DFT results

We ran PBEsol on B₃SbN₂As₂ [P3m1] (using the B₃AlN₂As₂ cell parameters) and found that its nearest-neighbor distance averaged over all atoms is 1.731 Å and its average distance from the Sb site to its 3 nearest neighbors is 2.163 Å.
We ran r2SCAN on Ta₂VCN₂ [Pm] and found that its a is 5.089 Å, its unit-cell parameter b is 2.846 Å, its unit-cell edge length c is 5.169 Å, its theoretical density is 11.53 g/cm3, its nearest-neighbor distance averaged over all atoms is 2.059 Å and its interaxial angle β in the conventional cell is 119.4 deg.
We ran PET-OMat-S (machine-learned potential) on Co₄NiSi₁₀ [R-3m] (-4.5% biaxial strain parallel to (10-10), zero out-of-plane strain) and found that its strain energy is 73.85 meV per atom and its average in-plane stress (tensile positive) is -21.71 GPa.
When In₃Ge [Fm-3m] is calculated with PET-OMat-S (machine-learned potential), the E_form is 0.1 eV atom⁻¹.
In the lab, CdF2 (Fm-3m) shows a volume of 13.03 Å³/atom (diffraction). We ran vdW-DF-C09 on fluorite CdF₂ and found that its mean atomic volume is 13 Å^3/atom.
When HfSSe [P3m1] is calculated with r2SCAN, the theoretical smallest valence-to-conduction band gap at the same k-point is 1.878 eV.
When LaSm [R-3m] is calculated with MACE-MPA-0 (machine-learned potential), the mean atomic volume is 35 Å^3/atom.
We ran PET-OMat-S (machine-learned potential) on PbSi₄C₅ [R3m] (-2.4% isotropic strain within the (0001) plane) and found that its softest optical mode frequency at q = 0 (negative if unstable) is 67.43 cm-1.